DFT results

According to AMSET without the carriers' screening of phonons (r²SCAN's bands fitted to HSE06's, with spin-orbit coupling), tetragonal Ag$_{2}$GeMgTe$_{4}$ (#121) (temperature: 300, bands: hse06, carriers: holes, doping: 19) has an AMSET thermopower at 300 K for 10¹⁹ cm⁻³ hole doping of 222 uV/K, an AMSET power factor S²σ at optimal hole doping at 300 K of 11.6 μW/(cm K²), a maximum p-type power factor along the best axis at 300 K from AMSET of 11.6 μW/(cm K²), a ratio of the maximum p-type power factor along the best axis to the worst-axis power factor at the same carrier concentration (AMSET, 300 K) of 1.0 and a maximum p-type thermoelectric figure of merit at 300 K (assumed κ$_{L}$) of 0.23.
According to HSE, tetragonal AlC$_{2}$CsN$_{4}$ (#122) has a computed smallest valence-to-conduction band separation at the same k-point of 4.77 eV.
At the Boltzmann equation in r²SCAN+rVV10 level, trigonal ScSi$_{2}$Te$_{6}$Tl$_{3}$ (#163) (temperature: 300) shows a r2SCAN BTE lattice thermal conductivity at 300 K, averaged over x, y and z of 0.46 W/(m·K), a minimum over directions of the lattice thermal conductivity κ$_{l}$ at 300 K from r2SCAN Boltzmann transport of 0.37 W/(m·K), a lattice thermal conductivity anisotropy ratio κ$_{max}$/κ$_{min}$ at 300 K (BTE, r2SCAN) of 1.37, an average relative linewidth ⟨Γ/ω⟩ at 300 K from the r2SCAN phonon Boltzmann equation of 3.40 % and a fractional contribution of intermode tunnelling to κ$_{ph}$ at T = 300 K from the phonon Boltzmann equation in r2SCAN of 21.00 %.
According to PBEsol, from the optical spectrum, Au10Ga2Al33N35 (P3m1) (wavelength: 555, thickness: 200) has a Drude plasma frequency of 2.52 eV.
According to r²SCAN, the (010) surface of Zn3Te2S (Cc) has a surface formation energy of 0.35 J m-2.
At the DD-RSH-CAM with spin-orbit coupling level, double perovskite Ba2MgWO6 (Fm-3m) shows a computed lowest direct band-to-band transition energy minus band gap in DD-RSH-CAM of 0.06 eV.
At the r²SCAN level, the (103) tetragonal Al$_{2}$BaPd$_{2}$ surface (#139) shows a work function Φ of 3.32 eV.
According to r²SCAN, cubic Au$_{6}$LiTi (#225) has a net spin moment of 0.26 μB/atom.
According to GGA-PBEsol, Al3CuDy (No. 107) has a volume of 17.7 Å3/atom.
According to HSE, monoclinic BaIn$_{4}$Se$_{7}$ (#7) has a computed band gap E$_{g}$ of 2.09 eV.
At the r²SCAN level, orthorhombic KPbSb (#62) shows a formation energy per atom of -0.40 eV/atom.
According to r²SCAN, tetragonal H$_{2}$LiPd (#123) (spin-orbit: if heavy) has a r2SCAN logarithmically averaged phonon energy ħω_log, with the spin-orbit coupling correction if any of 47.9 meV, a clean-limit London penetration depth (r2SCAN, with any spin-orbit correction) of 37 nm, an intrinsic coherence length ξ$_{0}$ (r²SCAN, SOC-corrected where applicable) of 520 nm, a relative spread of the superconducting gap over the Fermi surface (r2SCAN, with any SOC correction) of 145 % and an electron–phonon coupling constant times mean square phonon energy (r2SCAN, including any spin–orbit correction) of 2966 meV².
According to r²SCAN+U, trigonal Mg$_{4}$NiO$_{5}$ (#164) (remark: the magnetic order is undecided) has a net spin moment of 0.07 μB/atom.
According to r²SCAN+U, tetragonal F$_{4}$Mn (#109) has a formation energy per atom of -2.43 eV/atom. As measured, F4Mn (phase not stated) has a formation enthalpy of -1108 kJ/mol (298 K).
According to r²SCAN+U, TaV3O8 (Immm) has a mass density of 6.13 g/cm³ and a formation energy ΔE$_{cp}$ relative to the most competing phases of 13 meV per atom.
According to r²SCAN, cubic Rh$_{4}$SbSc$_{3}$Te$_{3}$Ti (#215) has a volume of 20.2 Å3/atom.
At the HSE level, orthorhombic CsCuO (#73) shows a κ$_{L}$ along a at 300 K (HSE06, BTE) of 0.33 W/(m·K), a BTE-calculated LTC along the b axis at 300 K using HSE06 of 0.47 W/(m·K), a κ$_{L}$,c (300 K, BTE, HSE06) of 0.51 W/(m·K), a phonon mean free path at 50% cumulative lattice thermal conductivity at 300 K (BTE, HSE06) of 3.4 nm, a mean phonon thermal conductivity κ$_{ph}$ at 300 K for isotopically pure material (Boltzmann transport, HSE06) of 0.44 W/(m·K) and a τ$_{4ph}$⁻¹/τ$_{tot}$⁻¹ for heat-carrying phonons at T = 300 K (HSE06, Boltzmann equation) of 24.5 %.
According to r²SCAN+rVV10, from the Fermi surface, cubic AuPtSr$_{2}$ (#225) has a ⟨ω$_{p}$⟩ of 5.30 eV.
At the r²SCAN, from the optical spectrum level, orthorhombic Ba$_{3}$O$_{2}$Rb (#63) shows a Drude plasma frequency of 2.09 eV.
At the perturbation theory (r²SCAN) level, TaAu$_2$CuTe$_4$ (P$\bar{4}$2m, No. 111) (temperature: 600, bands: hse06, carriers: electrons, doping: 19) shows an electronic relative permittivity ε$_{el}$ provided to AMSET of 9.0.
According to r²SCAN, the (101) orthorhombic Fe$_{2}$Pd surface (#71) has a work function Φ of 4.08 eV.
According to r²SCAN, LuMgZn2 (Fm-3m) has a mass density of 7.35 g/cm³, a formation energy ΔE$_{cp}$ relative to the most competing phases of -15 meV per atom, a cohesive energy E$_{c}$ of 2.56 eV/atom and a density of states at the Fermi level of 0.32 per eV per atom.
According to r²SCAN, for the best-conducting or the mean polarisation, trigonal GaSeSn (#164) (remark: above a zero of ε1 at 1.06 eV that is too damped to count) has a lowest plasmon energy for the electric field along the most conductive direction or averaged over directions of 14.87 eV.
According to r²SCAN, monoclinic O$_{5}$SiZn$_{3}$ (#4) (remark: without LO-TO splitting) has an ω$_{max}$(Γ) of 1015 cm^-1.
At the r²SCAN level, tetragonal ordered Cd$_{0.5}$Zn$_{0.5}$O (#122) (temperature: 300) shows a r2SCAN-BTE phonon thermal conductivity at 300 K, maximised over all directions of 11.20 W/(m·K), an isotope-pure κ$_{ph}$ at T = 300 K, averaged over directions (BTE, r2SCAN) of 11.12 W/(m·K), a four-phonon contribution to the total scattering rate of heat-carrying phonons at 300 K (BTE, r2SCAN) of 12.7 %, a cutoff MFP giving half of the total lattice thermal conductivity at 300 K by the BTE with the r2SCAN meta-GGA of 48.7 nm, a lattice thermal conductivity along the a axis at 300 K from the Boltzmann transport equation with r2SCAN of 11.20 W/(m·K) and a lattice thermal conductivity along the b axis at 300 K (BTE, r2SCAN) of 11.20 W/(m·K).
According to r²SCAN, the (01-11) trigonal MgN$_{4}$Ta$_{3}$ surface (#164) has a surface formation energy of 1.84 J m-2.
According to r²SCAN, hexagonal OZn (#186) has a mass density of 5.73 g/cm³, a formation energy ΔE$_{cp}$ relative to the most competing phases of -966 meV per atom and a cohesive energy E$_{c}$ of 3.79 eV/atom. In experiments on OZn (hexagonal, P63mc), the cohesive energy is 724 kJ/mol (atomization energy at 0 K). In experiments on OZn (zincite, P63mc), the density is 5.67 g/cm³.
According to r²SCAN, hexagonal CNaNb$_{2}$O$_{2}$ (#194) has a modulus of rigidity of 91 GPa and an elastic modulus of 231 GPa.
At the r²SCAN+rVV10 level, rhombohedral MgNNa (#160) shows a mass density of 2.25 g/cm³, a formation energy ΔE$_{cp}$ relative to the most competing phases of 209 meV per atom and a cohesive energy E$_{c}$ of 2.94 eV/atom.
At the G0W0@r²SCAN level, Hf3Ge2 (P4/mbm) (start: r²SCAN) shows a quasiparticle renormalization factor Z at E$_{F}$ from G₀W₀ on top of r²SCAN of 0.72, a reduction in band dispersion at E$_{F}$ by G₀W₀ corrections to r²SCAN of 1 % and an occupied quasiparticle bandwidth from one-shot GW on r2SCAN of 6.18 eV.
According to Boltzmann equation in r²SCAN, cubic PtS$_{2}$ (#227) (temperature: 300) has an average lattice thermal conductivity at 300 K (r2SCAN) of 41.5 W/(m·K), a minimum over directions of the lattice thermal conductivity κ$_{l}$ at 300 K from r2SCAN Boltzmann transport of 41.52 W/(m·K), a lattice thermal conductivity anisotropy ratio κ$_{max}$/κ$_{min}$ at 300 K (BTE, r2SCAN) of 1.00, an average relative linewidth ⟨Γ/ω⟩ at 300 K from the r2SCAN phonon Boltzmann equation of 0.23 % and a fractional contribution of intermode tunnelling to κ$_{ph}$ at T = 300 K from the phonon Boltzmann equation in r2SCAN of 0.86 %. Measurements on PtS2 (P-3m1) find a thermal conductivity of 85.6 W/(m K) (film, 4 nm, in the basal plane, 295 K, optothermal Raman).
According to GGA-PBEsol, Be3AlTi4N7 (P3m1) has a formation energy per atom of -1.55 eV/atom.